crystal, space group, theory, calculated energy band gap [eV], experiment
SrSiN2, P21/c, DD-r²SCANH with spin-orbit coupling, 4.94, "band gap 4.2 eV (powder, diffuse reflectance)"
ScAlN2, P63mc, hybrid DFT (HSE06), 4.19, -
AgGaSnS4, I-4, DD-RSH-CAM with spin-orbit coupling, 3.00, -
PbSnS2, Pmc21, r²SCAN+rVV10, 0.99, PbSnS2 (Pnma): optical gap 1.05 eV
Cu3NbTe2S2, Cmm2, hybrid DFT (HSE06), 1.66, -
defect chalcopyrite ZnAl2Se4, -, hybrid DFT (HSE06), 3.30, "band gap 3.52 eV (at 13 K, by optical spectroscopy, on a single crystal)"
KGe2N3, Cmc21, hybrid DFT (HSE06), 3.25, -
delafossite LaCuO2, -, hybrid DFT (HSE06), 3.88, -
Na4SiO4, Cmcm, hybrid DFT (HSE06), 4.84, -
LaSiI, P-3m1, r²SCAN+rVV10, 0.00, -
CsSbO3, R-3, hybrid DFT (HSE06), 4.13, -
Tl2TeI6, P21/c, hybrid DFT (HSE06), 2.06, optical gap 1.47 eV (optical)
Ba3O(OH)4, R-3m, hybrid DFT (HSE06), 4.53, -
antifluorite Na2S, -, hybrid DFT (HSE06), 3.53, -
CsBa2Au5Sn, P3m1, DFT (PBE), 0.00, -
ThSnCl6, P-6, an optimally tuned hybrid with spin-orbit coupling, 4.93, -